DFT results

triclinic WSe₃ (P1̄, triclinic); PBEsol; theoretical band gap 0.0 eV
ZnO, -1% [11̄00] uniaxial strain; LDA; theoretical band gap 0.8 eV [experimental value: unstrained ZnO (P63mc): band gap 3.2 eV (300 K)]
epsilon-AuSn₂, -1.5% (001) biaxial strain; LDA; theoretical band gap 0.0 eV [experimental value: unstrained AuSn2 (Pbca): band gap 0 eV (a metal, no gap)]
tetragonal WMoO₆ (P4cc, tetragonal), at 5 GPa; PBE; theoretical band gap 0.9 eV
ScTaO4 (P-4m2); PBE; theoretical band gap 2.6 eV
rhombohedral ZnGaPS (R3m, rhombohedral), -1% (0001) biaxial strain; PBEsol; theoretical band gap 1.7 eV
rhombohedral Li₃BiS₃ (R3c, rhombohedral), at 5 GPa; HSE03; theoretical band gap 2.7 eV
rhombohedral TiW₃ (R3̄m, rhombohedral); revTPSS; theoretical band gap 0.0 eV
trigonal Pb₂SbBr (P3m1, trigonal), -0.75% (0001) biaxial strain; GLLB-SC; theoretical band gap 0.8 eV
orthorhombic PbZnSSe (Pmm2, orthorhombic); PBE (remark: doubtful: the gap is so narrow that the bands may be crossed or inverted); theoretical band gap 0.1 eV
monoclinic TiSiO₄ (P2, monoclinic), -1.6% [010] uniaxial strain; HSE06; theoretical band gap 5.8 eV
rhombohedral In₂Sc₃N₅ (R3̄m, rhombohedral); TPSS; theoretical band gap 0.7 eV
Al3InN4 (Pm-3m); WC; theoretical band gap 1.9 eV
GaAlN2 (R-3m); GW (G0W0@PBE); theoretical band gap 3.7 eV
WMo3 (P4/mmm); revTPSS; theoretical band gap 0.0 eV
trigonal InGaN₂ (P3m1, trigonal), at 8 GPa; HSEsol; theoretical band gap 1.5 eV [experimental value: In0.5Ga0.5N (alloy, wurtzite, P63mc): band gap 1.75 eV (film, 295 K, optical absorption)]
Cr2Mn2C (P4/mmm); LDA; theoretical band gap 0.0 eV
tetragonal ScNbO₄ (P4̄m2, tetragonal); HSE06; theoretical band gap 3.3 eV [experimental value: ScNbO4 (monoclinic wolframite-type, P2/c): band gap 4.8 eV (powder, UV-vis diffuse reflectance)]
C15 NbCo2 (Fd-3m), -2% biaxial strain in the (001) plane; PBEsol; theoretical band gap 0.0 eV [experimental value: unstrained NbCo2 (MgCu2 type, Fd-3m): band gap 0 eV (a metal, no gap)]
α′-Ag₃In, at 5 GPa; SCAN; theoretical band gap 0.0 eV
trigonal ScSnGeSbSe₅ (P3m1, trigonal); rVV10; theoretical band gap 0.5 eV
monoclinic IrPt₃Si₄ (Pm, monoclinic), -3% [001] uniaxial strain; PBE; theoretical band gap 0.0 eV
PbFCl-type BaFI, +1.6% [100] uniaxial strain; HSE06@PBE; theoretical band gap 4.8 eV
orthorhombic Co₂NiCu (Pmm2, orthorhombic), -1.2% (001) biaxial strain; PBEsol; theoretical band gap 0.0 eV